{"compound": "In3Te4", "space_group": "R-3m, rhombohedral", "method": "LDA", "density of states within about 0.2 eV of the Fermi energy [states/eV per atom]": 0.248}
{"compound": "In2NSb", "space_group": "R3m", "system": "-1.5% uniaxial strain along [11-20]", "method": "r²SCAN", "remark": "doubtful", "average band velocity magnitude at EF [10⁵ m/s]": 5.140}
{"compound": "CuAu-ordered GaAlN2", "space_group": "P-4m2", "method": "revTPSS", "conduction-band effective mass [m₀]": 0.24}
{"compound": "CaP2Zn2", "space_group": "P-3m1, trigonal", "system": "(0001) biaxial strain, ε = +1%", "method": "GGA-PBEsol", "lowest optical-branch frequency at the BZ center (negative for an imaginary mode) [1/cm]": 89.75}
{"compound": "tetragonal BTO", "space_group": "P4mm, tetragonal", "experiment": "highest zone-centre phonon 519 cm⁻¹ (polycrystal, Raman)", "method": "rigid-ion Morse (force field)", "remark": "doubtful; without LO-TO splitting", "highest-frequency Γ mode without LO–TO splitting [1/cm]": 644}
{"compound": "Al12Ta", "space_group": "Im-3, cubic", "method": "GGA-PBE", "volume per atom [Å³ per atom]": 17.3}
{"compound": "BaBe3O4", "space_group": "P-62c, hexagonal", "method": "MACE-MPA-0 (machine-learned potential)", "elastic modulus C44 [GPa]": 47.55, "Hill-averaged Poisson ratio": 0.271, "aggregate compressional wave velocity VP [km s⁻¹]": 7.131, "shear sound speed (polycrystalline) [km s⁻¹]": 3.994, "ΘD (elastic) [K]": 593.4}
{"compound": "Ga5InP6", "space_group": "P3m1, trigonal", "method": "PET-OMat-S (machine-learned potential)", "lowest optical-branch frequency at the BZ center (negative for an imaginary mode) [1/cm]": 43.04}
{"compound": "CuPt-type GaAs0.5Sb0.5", "experiment": "GaAs0.5Sb0.5 (alloy, F-43m): band gap 0.81 eV", "method": "PBE+D3", "calculated E_gap [eV]": 0.00}
{"compound": "ZrPdAuIn", "space_group": "P4mm", "system": "on the lattice of ZrNiAuIn", "method": "LDA", "density of states within about 0.2 eV of the Fermi energy [states/eV per atom]": 0.549, "average band velocity magnitude at EF [10⁵ m/s]": 4.562}
{"compound": "BIn2Sb3", "space_group": "Imm2, orthorhombic", "method": "PBE+D3", "remark": "doubtful: it includes the strain energy of another functional's geometry", "formation energy from the elements [eV/atom]": 0.18}
{"compound": "ordered NbAs0.75P0.25", "space_group": "P1, triclinic", "system": "ordered P1 structure with 44% unlike-atom pairs", "method": "r²SCAN", "volume per atom [Å³ per atom]": 17.2}
{"compound": "rock-salt TaC", "space_group": "Fm-3m", "system": "-1.5% uniaxial strain along [111]", "method": "LAK", "DOS(EF) [states/eV per atom]": 0.295, "average band velocity magnitude at EF [10⁵ m/s]": 10.41}
{"compound": "MoTaW6", "space_group": "R-3m, rhombohedral", "system": "sheared by +4.5% between the [0001] and [1-100] axes", "method": "PET-OMat-S (machine-learned potential)", "total energy per atom referenced to zero strain [meV/atom]": 13.65, "shearing stress [GPa]": 5.953}
{"compound": "cubic sodium selenoantimonate", "system": "+2.4% biaxial strain parallel to (001), zero out-of-plane strain", "method": "HSE", "calculated E_gap [eV]": 1.94}
{"compound": "Al3O6Sc", "space_group": "R-3, rhombohedral", "method": "r2SCAN+D3(BJ)", "remark": "doubtful", "conduction-band effective mass [m₀]": 2.77}
{"compound": "ordered HfSn0.5Si0.5O4", "space_group": "I-4m2, tetragonal", "system": "(100) biaxial strain, ε = +1.5%", "method": "r2SCAN+D3(BJ)-ATM", "calculated Eg^dir [eV]": 3.997}
{"compound": "CuI (copper iodide)", "system": "freestanding sheet, uniaxial strain of -3% in the sheet plane, transverse to the shortest primitive vector", "method": "GGA-PBE", "electron affinity χ [eV]": 2.69}
{"compound": "BaNbO6Sc2", "space_group": "R32, rhombohedral", "method": "GGA-PBEsol", "calculated density [g/cm3]": 5.304, "average distance from each atom to its closest neighbor [Å]": 2.016, "length of lattice vector a [Å]": 5.678, "c lattice constant [Å]": 14.00, "mean bond length between the Ba site and its 3 nearest neighbours [Å]": 2.498}
{"compound": "Cd6S5Se", "space_group": "P-3m1, trigonal", "method": "PET-OMAD-S (machine-learned potential)", "B0 [GPa]": 76}
{"compound": "CoMg2Nb2O8", "space_group": "C2/c, monoclinic", "method": "PBE+U", "magnetization M [Bohr magnetons per atom]": 0.23}
{"compound": "hexagonal boron nitride", "experiment": "volume 9.04 Å³/atom (diffraction)", "method": "LDA", "volume per atom [Å³ per atom]": 8.8}
{"compound": "In3Li5O4", "space_group": "Pm", "method": "GGA-PBE", "remark": "doubtful", "conduction-band effective mass [m₀]": 0.61}
{"compound": "PbS2Se2W", "space_group": "Cm, monoclinic", "method": "r²SCAN", "remark": "doubtful", "density of states within about 0.2 eV of the Fermi energy [states/eV per atom]": 0.248}
{"compound": "K5NaTe3", "space_group": "P-62m, hexagonal", "method": "GGA-PBE", "volume per atom [Å³ per atom]": 45.1}
{"compound": "AsIZn2", "space_group": "R3m, rhombohedral", "method": "PET-OMat-S (machine-learned potential)", "remark": "doubtful: it relaxed to a cell whose proportions differ from the given one's by over 8%", "formation energy from the elements [eV/atom]": -0.33}
{"compound": "dhcp Al", "space_group": "P63/mmc", "system": "at 1.5 GPa", "method": "rSCAN", "density of states within about 0.2 eV of the Fermi energy [states/eV per atom]": 0.365, "average band velocity magnitude at EF [10⁵ m/s]": 13.57}
{"compound": "Sr2ZrRuO6", "space_group": "I4/m", "system": "+3.6% biaxial strain in the (001) plane, other dimensions held", "method": "r²SCAN", "average distance from each atom to its closest neighbor [Å]": 2.172, "d_min(O–first shell) [Å]": 1.982, "d_max from O to its first coordination shell [Å]": 2.128}
{"compound": "tetragonal SRO", "space_group": "I4/mcm, tetragonal", "experiment": "SrRuO3 (Pnma): net moment 0.324 μB/atom (roughly, extrapolated to 0 K, by SQUID magnetometry, on a single crystal)", "method": "GGA-PBEsol", "magnetization M [Bohr magnetons per atom]": 0.00}
{"compound": "GaNb2Ni3", "space_group": "P63/mmc, hexagonal", "method": "GGA-PBE", "maximum local spin moment [μB]": 0.000}
{"compound": "Ge2Se2SnTe", "space_group": "I4/mmm, tetragonal", "method": "MACE-MPA-0 (machine-learned potential)", "remark": "without LO-TO splitting", "highest-frequency Γ mode without LO–TO splitting [1/cm]": 138}
{"compound": "ordered InAs0.5P0.5", "space_group": "P-4m2, tetragonal", "method": "GGA-PBEsol", "lowest optical-branch frequency at the BZ center (negative for an imaginary mode) [1/cm]": 55.83}